Calculated properties

According to r²SCAN+rVV10, Y₂Tl₃Br₉ (space group P-3m1) has a volume of 34 Å³ per atom.
At the DFT-r2SCAN level, Ir₃VGe₄ (space group Pm) shows a volume of 16 Å³ per atom.
According to DFT-r2SCAN, IrCr₂B₂ (space group Cmmm) (nonmagnetic calculation) has a volume of 9 Å³ per atom.
According to DFT-r2SCAN, LiBa2ZrN3 (space group P4/nmm) (no spin) has a volume of 18 Å³ per atom.
At the DFT-r2SCAN level, Zn₂Rh₂Sr (space group I4/mmm) shows a volume of 19 Å³ per atom.
According to DFT-PBE, Al₃Pt₈Sc₅ (space group Pm-3m) has a volume of 17 Å³ per atom.
At the DFT-r2SCAN level, Pd₅SrSb₃ (space group Cmcm) shows a volume of 21 Å³ per atom.
At the r²SCAN+U level, iron(IV) fluoride (FeF₄) (space group P2₁2₁2) shows a volume of 12 Å³ per atom.
According to DFT-PBE, RuWP (space group Pnma) has a volume of 14 Å³ per atom.
At the DFT-r2SCAN level, Mg3SiS4Br2 (space group Pnma) shows a volume of 22 Å³ per atom.
At the DFT (LDA) level, Fe₂CsAs₂ (space group I4/mmm) shows a volume of 20 Å³ per atom.
At the DFT-PBE level, FeSi₄P₄ (space group P1) shows a volume of 16 Å³ per atom.
At the DFT-HSE06 level, Li2Fe3VO8 (space group Imm2) shows a volume of 10 Å³ per atom.
At the DFT-PBE level, Li₄B₃F₁₃ (space group R3) shows a volume of 13 Å³ per atom.
At the r²SCAN+rVV10 level, Mn₆Ca₂SrN₆ (space group R-3) shows a volume of 13 Å³ per atom.
At the HSE06+D3 level, PdCl2 (space group P2/m) shows a volume of 25 Å³ per atom. Experimentally, PdCl2 (Pnnm) has a volume of 23.33 Å³/atom (diffraction).
According to r²SCAN+rVV10, SnCu₂Br₆ (space group C2/m) has a volume of 28 Å³ per atom.
At the DFT-PBEsol level, Cu₂Sr₃H₉ (space group P-3m1) shows a volume of 11 Å³ per atom.
According to DFT-r2SCAN, Ir₃Mg (space group Pm-3m) has a volume of 14 Å³ per atom.
According to DFT-r2SCAN, Rh₄CaSrB₄ (space group F222) has a volume of 15 Å³ per atom.
At the DFT-r2SCAN level, Ru₃Pa₃Th₄ (space group P6₃mc) shows a volume of 25 Å³ per atom.
At the DFT-PBE level, Fe₃LiO₅ (space group P2₁) shows a volume of 13 Å³ per atom.
According to DFT-r2SCAN, AuCa (space group Cmcm) has a volume of 25 Å³ per atom.
At the r²SCAN+rVV10 level, Na₂S₄O₆·2H₂O (space group C2) shows a volume of 13 Å³ per atom.
According to HSE06+D3, SbSI (space group Pnma) has a volume of 28 Å³ per atom. In the lab, it shows a volume of 29.49 Å³/atom (diffraction).
According to DFT-r2SCAN, Mn₂Ca₃Tl₄S₇ (space group P3m1) has a volume of 26 Å³ per atom.
At the DFT-r2SCAN level, iron difluoride (FeF₂) (space group C2/m) shows a volume of 12 Å³ per atom. When FeF2 (P42/mnm) is measured, the volume is 12.17 Å³/atom (diffraction).
According to r²SCAN+rVV10, BeBiO₂Cl (space group C222₁) has a volume of 14 Å³ per atom.
At the HSEsol level, KNa2Zn3Sb3 (space group P-6m2) shows a volume of 28 Å³ per atom.
According to DFT-HSE06, RbMn2Zn2As3 (space group P4mm) has a volume of 24 Å³ per atom.
At the DFT-r2SCAN level, TaInF₆ (space group R-3) shows a volume of 19 Å³ per atom.
According to r²SCAN+U, MoK₃AsF₅ (space group C2/m) has a volume of 20 Å³ per atom.